First-principles data

MACE-MPA-0 (machine-learned potential) run on Ca2Ga3 (Immm) finished: volume = 23 Å³/atom
DFT (PBEsol) run on trigonal NaIrSe2 (P-3m1) finished: formation energy = -0.6 eV/atom
vdW-DF-cx run on orthorhombic ordered Sr0.5Ca0.5Cu (Amm2) (remark: doubtful: it includes the strain energy of another functional's geometry) finished: formation energy = -0.1 eV/atom
r2SCAN+D3(BJ)-ATM run on tetragonal Y2ZnGeN4 (I-4) finished: lowest optical phonon at the zone centre (negative if imaginary) = 154.1 cm⁻¹, mean electronic relative permittivity = 6.128, long-wavelength refractive index (mean over directions) = 2.475, birefringence (extraordinary less ordinary index) = -0.017
TM run on rhombohedral BaCaAuGa (R3m) (remark: doubtful: it includes the strain energy of another functional's geometry) finished: formation energy = -0.4 eV/atom
GAM run on rhombohedral Al5N2As3 (R3m) finished: formation energy = 0.3 eV/atom
evGW@r2SCAN run on cubic VInF3 (Pm-3m), (111)-plane biaxial strain: -3% finished: calculated band gap = 3.2 eV
DFT (r2SCAN) run on SrBi2O6 (P-31m), +4.5% biaxial strain in the (10-10) plane finished: energy relative to the unstrained cell = 23.51 meV/atom, mean in-plane stress, positive in tension = 5.000 GPa
DFT (PBEsol) run on tetragonal MgAlIn2 (I-4m2), (001)-plane biaxial strain: +3% finished: volume = 22 Å³/atom
DFT (PBEsol) run on hafnon (HfSiO4), +3% equibiaxial strain in (001), other strain components zero finished: static dielectric constant = 14 [experimental value: unstrained HfSiO4 (I41/amd): static permittivity = 9.71 (powder, LCR meter at 1 MHz)]
hybrid DFT (HSE06) run on tetragonal BaFe2PAs (I4mm), uniaxially strained by -0.75% along [100] finished: calculated band gap = 0.0 eV
DFT (PBEsol) run on rhombohedral Nb2V3Fe (R-3m), (0001)-plane biaxial strain: -1.5% finished: volume = 14 Å³/atom
hybrid DFT (HSE06) run on orthorhombic ordered Sn0.375Si0.125Ge0.5 (Amm2) finished: density of states within about 0.2 eV of the Fermi level = 0.028 states/eV per atom
DFT (PBEsol) run on tetragonal V3In (P4/mmm) finished: density of states within about 0.4 eV of the Fermi level = 0.793 states/eV per atom, highest zone-centre vibration of the computed cell = 302.0 cm⁻¹
DFT (PBEsol) run on In5P4Sb (Imm2), -2.4% biaxial strain in the (100) plane finished: calculated band gap = 0.2 eV
PET-OMAD-S (machine-learned potential) run on tetragonal ordered Ga0.8Al0.2N (I-4) finished: lowest optical phonon at the zone centre (negative if imaginary) = 186.7 cm⁻¹, mean lattice thermal conductivity at 300 K = 92.87 W/(m K), lattice thermal conductivity across the c axis at 300 K = 93.91 W/(m K), lattice thermal conductivity along the c axis at 300 K = 90.81 W/(m K), mean lattice thermal conductivity at 300 K with a single isotope of each element = 99.24 W/(m K)
hybrid DFT (HSE06) run on monoclinic SrCd2Bi2 (C2/m), keeping the SrZn2Bi2 lattice finished: calculated smallest direct gap = 0.158 eV
hybrid DFT (HSE06) run on tetragonal ZrZn2Ge (P4/mmm) (remark: without LO-TO splitting) finished: highest zone-center phonon = 243 cm-1
DFT (r2SCAN) run on trigonal LaRuBiO6 (P312) (remark: doubtful: two programs disagree under PBEsol) finished: electron effective mass = 3.79 m_e
r2SCAN-L run on β-WB (Cmcm), uniaxially strained by +2.4% along [010] finished: calculated band gap = 0.0 eV [experimental value: unstrained WB (β, orthorhombic Bf CrB-type, Cmcm): band gap = 0 eV (metallic, no gap)]
GW (G₀W₀@r2SCAN) run on CsLiI2 (P4/nmm), -3% uniaxial strain along [001] finished: calculated band gap = 5.8 eV
DFT (r2SCAN) run on orthorhombic BaSiO3 finished: formation energy = -3.2 eV/atom [experimental value: formation enthalpy = -1623.6 kJ/mol (298 K)]
hybrid DFT (HSE06) run on tetragonal Ba2ZrPbO6 (I4/m) finished: calculated smallest direct gap = 3.745 eV
DFT (r2SCAN) run on tetragonal Pd5Al (P4/mmm) finished: density of states within about 0.2 eV of the Fermi level = 1.095 states/eV per atom, Drude plasma energy (mean over directions) = 5.399 eV, Drude plasma energy (in the basal plane) = 5.731 eV, Drude plasma energy (along c) = 4.662 eV, resistivity times mean free path, ρλ (mean over directions) = 8.297 10⁻¹⁶ Ω m², resistivity times mean free path, ρλ (in the basal plane) = 7.062 10⁻¹⁶ Ω m²